Calculated properties

At the DFT (LDA) level, Pb6ZnS7 (space group R-3m) (remark: doubtful: it includes the strain energy of another functional's geometry) shows a formation energy of -0.6 eV/atom.
According to PBE+D3(BJ), hexagonal AlVO₂Se₂ (space group P6̄m2) has a formation energy of -1.0 eV/atom.
According to DFT-r2SCAN, BiFeO3 (space group R3c) (-1.5% biaxial strain in the (0001) plane, other dimensions held) (remark: not the ground state) has a magnetic moment of 0.9 μB/atom. Experiment gives BiFeO3 (perovskite) a saturation moment per atom of 0.01 μB (in a saturating field, 5 K, weak ferromagnetism of canted antiferromagnet, epitaxial film, SQUID magnetometry).
According to r2SCAN+rVV10, rhombohedral Ge₅SiN₈ (space group R3̄m) (+2% (0001) biaxial strain) (remark: doubtful: it includes the strain energy of another functional's geometry) has an energy relative to the unstrained cell of 13.09 meV/atom.
According to rev-vdW-DF2, rhombohedral MoSTe (space group R3m) (+3.6% (0001) biaxial strain) has an energy relative to the unstrained cell of 32.28 meV/atom and a mean in-plane stress, positive in tension of 6.291 GPa.
At the LAK level, HfTaNbC3 (space group I4mm) shows a density of states within about 0.2 eV of the Fermi level of 0.309 states/eV per atom.
According to DFT-PBE, trigonal YAl₅N₆ (yttrium aluminum nitride) (space group P3m1) (+1.5% (112̄0) biaxial strain) has a volume of 12 Å³/atom.
At the PET-OMat-S (machine-learned potential) level, Pt6ZnSn (space group P4/mmm) shows a formation energy of -0.4 eV/atom.
At the DFT (LDA) level, Al3B5N8 (space group P3m1) (at 2 GPa) shows a calculated band gap of 0.0 eV.
At the PBEsol0 level, tetragonal Cd₂SeTe (space group P4̄m2) shows a calculated band gap of 2.0 eV.
According to PET-OMat-S (machine-learned potential), trigonal In₂GaAs₃ (indium gallium arsenide) (space group P3m1) has an elastic constant C44 of 24.50 GPa, a Poisson's ratio (Hill average) of 0.275, a Vickers hardness (empirical estimate) of 4.112 GPa, a longitudinal speed of sound in a polycrystal of 4.097 km/s, a transverse speed of sound in a polycrystal of 2.282 km/s and an elastic Debye temperature of 249.9 K.
According to SevenNet-0 (machine-learned potential), rhombohedral GeSi₃C₆ (space group R3m) (remark: doubtful: it includes the strain energy of another functional's geometry) has a formation energy of 0.7 eV/atom.
According to DFT-PBEsol, CaCu2Si2 (space group I4/mmm) has a lattice constant a of 4.014 Å, a lattice constant c of 9.799 Å, a density of 4.697 g/cm³ and a mean distance to the nearest neighbour of 2.510 Å. In experiments on it, a = 4.04, c = 10 Å.
According to DFT-PBE, GeHf5N8 (space group I-4) (-1% biaxial strain in the (001) plane) has a calculated smallest direct gap of 1.764 eV.
At the rev-vdW-DF2 level, trigonal Mo₃VS₇Se (space group P3m1) (-1.5% (0001) biaxial strain) shows a strain normal to the (0001) plane of 0.664 %.
According to MACE-MPA-0 (machine-learned potential), rock-salt scandium phosphide (space group Fm3̄m) has a volume of 19 Å³/atom. When ScP (Fm-3m) is measured, the volume is 18.74 Å³/atom (diffraction).
At the r2SCAN+D3(BJ)-ATM level, tetragonal titanium orthosilicate (space group P4̄2₁m) (in the unit cell of GeSiO₄) shows a shear modulus (Hill average) of 145.6 GPa, a Young's modulus (Hill average) of 383.8 GPa, an elastic constant C11 of 410.3 GPa, an elastic constant C12 of 340.2 GPa and an elastic constant C13 of 244.2 GPa.
At the MACE-MPA-0+D3(BJ) (machine-learned potential) level, orthorhombic In₃GaP₃As (space group Imm2) (Imm2 ordered phase, 50% dissimilar pairs) shows an energy relative to the Pm order of -9.536 meV/atom.
At the PBE0@PBE level, monoclinic Sn₂GeSi₃N₈ (space group Pm) (-3% (001) biaxial strain) shows a calculated band gap of 3.9 eV.
According to SevenNet-l3i5 (machine-learned potential), a freestanding sheet of SnP₂S₆ (biaxial in-plane strain ε = +4%) has an energy relative to the unstrained cell of 13.51 meV/atom and a mean in-plane stress, positive in tension of 1.345 N/m.
According to DFT-HSE06, wurtzite cuprous chloride has a calculated band gap of 2.4 eV. In experiments on CuCl (γ), the band gap is 3.4 eV (direct).
At the DFT-PBEsol level, cubic perovskite cesium cadmium fluoride (-1.6% (001) biaxial strain) shows a density of 5.783 g/cm³, a mean distance to the nearest neighbour of 2.387 Å, a shortest distance from Cd to its first shell of neighbours of 2.193 Å, a longest distance from Cd to its first shell of neighbours of 2.256 Å and a strain normal to the (001) plane of 1.211 %. As measured, unstrained CsCdF3 (perovskite (cubic), Pm-3m) has a density of 5.639 g/cm³ (298 K, X-ray).
At the DFT-PBE level, tetragonal CdSnSSe (space group P4/mmm) (in the unit cell of PbSnSSe) shows a density of states within about 0.2 eV of the Fermi level of 0.186 states/eV per atom and a mean Fermi velocity of 6.482 10⁵ m/s.
According to PBE+D3(BJ), trigonal NbSnS₄ (niobium tin sulfide) (space group P3̄m1) (in the unit cell of TiSnS₄) (remark: without LO-TO splitting) has a highest zone-center phonon of 371 cm-1.
According to MACE-MPA-0+D3(BJ) (machine-learned potential), trigonal WMoS₃Se (space group P3m1) (-1% (0001) biaxial strain) has an energy relative to the unstrained cell of 3.481 meV/atom and a mean in-plane stress, positive in tension of -3.091 GPa.
At the RPBE+D3 level, cubic Li₂LaGa intermetallic (space group Fm3̄m) shows a formation energy of -0.4 eV/atom.
According to rev-vdW-DF2, CuAl2-type In2Cu (space group I4/mcm) has a density of states within about 0.2 eV of the Fermi level of 0.364 states/eV per atom.
At the MACE-MPA-0 (machine-learned potential) level, tetragonal Cd₇Sn intermetallic (space group P4/mmm) (shear strain of +1.5% between the [001] and [100] directions) shows an energy relative to the unstrained cell of -0.043 meV/atom and a shear stress of -0.038 GPa.
According to DFT-r2SCAN, NaCl-type calcium selenide (remark: without LO-TO splitting) has a highest zone-center phonon of 181 cm-1. Measurements on it find a highest zone-centre phonon of 168 cm⁻¹ (single crystal, infrared reflection).
According to MACE-MPA-0 (machine-learned potential), cubic tin(IV) nitride (space group I4̄3d) has a bulk modulus of 111 GPa. As measured, Sn3N4 (γ, spinel, Fd-3m) has a bulk modulus of 149 GPa (equation of state).
According to DFT-PBE, vacancy-ordered double perovskite cesium hexachloroplumbate(IV) (under uniaxial strain of +1.5% in the [111] direction) has a volume of 36 Å³/atom. Measurements on unstrained Cs2PbCl6 (Fm-3m) find a volume of 31.39 Å³/atom (diffraction).
According to DFT-r2SCAN, TiS (space group P-6m2) has a mean Fermi velocity of 2.483 10⁵ m/s.